First-principles data

| formula | symmetry | system | experiment | theory | calculated band gap [eV] |
|---|---|---|---|---|---|
| 2H-WTe2 | P63/mmc | -1% uniaxial strain along [0001] | WTe2 (1T' monolayer, Pmn21): band gap 0.06 eV (monolayer, film, doped, ARPES) | r2SCANh | 1.4 |
| Hf2ZnGa | P4/mmm | - | - | optB88-vdW | 0.0 |
| ordered Sn1.5Si1.5N4 | No. 166 | - | - | HSE06 | 2.8 |
| sphalerite-type CdTe | - | +3% uniaxial deformation along [001], cell otherwise fixed | unstrained CdTe (cubic, F-43m): band gap 1.44 eV (direct) | MS2 | 0.9 |
| WRuIr2 | No. 123 | - | - | r2SCAN | 0.0 |
| ordered Hf0.5Zr0.25Ti0.25O2 | No. 35 | (001) in-plane biaxial strain of -2.4% | - | HSE06 | 4.4 |
| ScHfSnN | No. 187 | - | - | HISS | 0.0 |
| TiVGe | No. 139 | - | - | PBEsol | 0.0 |